Computed values

P-AlCTi3 was studied in r2SCAN meta-GGA, where its shear modulus equals 109 GPa and its Young's modulus E equals 267 GPa. Experimentally, it has a shear modulus of 83.4 GPa (powder) and a Young's modulus of 208.9 GPa (powder).
AlTh2 (I4/mcm, No. 140) was studied in r2SCAN meta-GGA, where its shear modulus equals 28 GPa and its Young's modulus E equals 75 GPa.
Ta2V6Zr (P-3m1, No. 164) was studied in DFT (PBE), where its shear modulus equals 20 GPa and its Young's modulus E equals 58 GPa.
Within r2SCAN meta-GGA, CeIrPb (P-62m, No. 189) is found to have a shear modulus of 41.6 GPa and a Young's modulus E of 110 GPa.
AgEuLuTe3 (Cmcm, No. 63) was studied in r²SCAN+rVV10, where its shear modulus equals 14 GPa and its Young's modulus E equals 39 GPa.
Within DFT (PBE), Zr5Si2O4S4 (I4/mmm) is found to have a shear modulus of 93 GPa and a Young's modulus E of 231 GPa.
ordered Y2Se2.5S0.5 (Pmc21, No. 26) was studied in r2SCAN meta-GGA, where its shear modulus equals 39 GPa and its Young's modulus E equals 100 GPa.
Nb2BN (Cmcm) was studied in DFT (PBE), where its shear modulus equals 177.5 GPa and its Young's modulus E equals 441 GPa.
CsEuNb2O7 (Pmm2, No. 25) was studied in r2SCAN meta-GGA, where its shear modulus equals 42 GPa and its Young's modulus E equals 106 GPa.
Within DFT (PBE), nickel(II) selenide (R3m, No. 160) is found to have a shear modulus of 45 GPa and a Young's modulus E of 119 GPa.
FeGdSi (P4/nmm, No. 129) was studied in r2SCAN meta-GGA, where its shear modulus equals 51 GPa and its Young's modulus E equals 128 GPa.
AuK3Se2 (R-3c, No. 167) was studied in r²SCAN+rVV10, where its shear modulus equals 8.4 GPa and its Young's modulus E equals 22.2 GPa.
IrNiY2 (Amm2, No. 38) was studied in r2SCAN meta-GGA, where its shear modulus equals 34 GPa and its Young's modulus E equals 91 GPa.
Within r2SCAN meta-GGA, B2BeIr3 (P63/mmc, No. 194) is found to have a shear modulus of 114 GPa and a Young's modulus E of 303 GPa.
B4ScW (P6/mmm, No. 191) was studied in r2SCAN meta-GGA, where its shear modulus equals 223 GPa and its Young's modulus E equals 521 GPa.
Dion–Jacobson O10RbSr2Ta3 was studied in r2SCAN meta-GGA, where its shear modulus equals 34 GPa and its Young's modulus E equals 92 GPa.